Task: estimate the PET-OMat-S (machine-learned potential) result for ordered Ga₀.₅Al₀.₅BAs₂ (space group Imm2).
Answer: formation energy 0.0 eV per atom

Task: estimate the MACE-MPA-0 (machine-learned potential) result for Fe4 Ge2 Ir1 Ni1 (space group P-4m2) (remark: doubtful: it relaxed to a cell whose proportions differ from the given one's by over 8%; without LO-TO splitting).
Answer: highest phonon wavenumber at q = 0 (without LO–TO splitting) 241 cm⁻¹

Task: estimate the PET-OMat-S (machine-learned potential) result for Ca2NiZn2 (space group Immm).
Answer: isotropic shear modulus μ (Hill approximation) 17.28 GPa, VRH-averaged elastic modulus E 45.89 GPa, Poisson's ratio ν_H in the Hill approximation 0.328, longitudinal wave velocity of the polycrystalline aggregate 4.036 km/s, transverse sound velocity v_t of the polycrystalline aggregate 2.041 km/s and Θ_D (elastic) 244.6 K

Task: estimate the r²SCAN result for Cu7 Ti5 (space group P-3m1).
Answer: density of electronic states g(E) within roughly 0.4 eV on either side of the Fermi level 0.894 states/eV per atom, spin polarization around the Fermi energy 5.90 % and maximum site-projected spin moment 0.853 μB

Q: What does SevenNet-0 (machine-learned potential) give for Co1 Si2 Ti2 (space group P4/mbm)?
A: The formation energy is -0.8 eV per atom.

Task: estimate the r2SCAN+D3(BJ) result for C₄H₅BrN₂O (space group P-1) (under an applied pressure of 1 GPa) (remark: doubtful).
Answer: electron effective mass 3.18 m_e

Q: What does r²SCAN give for vanadium ditelluride (VTe₂) (space group Pa-3)?
A: The net magnetization is 1.0 μB/atom.

Q: What does r2SCAN+rVV10 give for Co3CuSn4 (space group P3m1)?
A: The volume per atom is 19 Å³/atom.

Q: What does EAM (force field) give for Ag2 Fe1 (space group Pnma)?
A: The volume per atom is 16 Å³/atom.

Task: estimate the optPBE-vdW result for Co2 Fe1 Sn1 (space group P4/mmm) (biaxially strained by -0.8% in the (001) plane).
Answer: net magnetization 1.3 μB/atom
Experimentally, Co2 Fe1 Sn1 (Fm-3m) has a saturation moment per atom of 1.295 μB (film, 5 K, magnetometry).

Q: What does GGA-PBEsol give for D019 Fe₃Ge (space group P6₃/mmc) (uniaxial ε_[0001] = +2.4%, ε_⊥ = 0)?
A: The density of electronic states g(E) within roughly 0.2 eV on either side of the Fermi level is 0.678 states/eV per atom, the spin polarization around the Fermi energy is -27.84 %, the maximum site-projected spin moment is 2.116 μB and the uniaxial stress σ (positive in tension) is 7.822 GPa.
Measurements on unstrained Fe3Ge (hexagonal kagome, Mn3Sn type, P63/mmc) find an ordered moment of 2 μB (for Fe).

Q: What does HSE give for Co3 Cu2 Nb4 Ni3 (space group Pm) (biaxially strained by -0.8% in the (001) plane)?
A: The calculated band gap is 0.0 eV.

Task: estimate the PET-OMat-S (machine-learned potential) result for LaTiNi2Ge2 (space group P-3m1) (+3% biaxial strain in the (0001) plane).
Answer: volume per atom 18 Å³/atom

Task: estimate the r²SCAN result for Cd1 Ni1 Y2 (space group P2₁/m).
Answer: formation energy -0.3 eV per atom

Task: estimate the PET-MAD-S 1.6 (machine-learned potential) result for Bi1 Cd2 Rb2 Sb1 (space group P4mm) (keeping the Rb₂Cd₂AsBi lattice).
Answer: isotropic shear modulus μ (Hill approximation) 13.19 GPa, VRH-averaged elastic modulus E 34.35 GPa, C11 54.66 GPa, C12 12.61 GPa, C13 20.03 GPa and C33 45.00 GPa

Q: What does LDA give for La1 O9 Ta3 (space group Pnma)?
A: The calculated minimum direct band gap is 2.729 eV.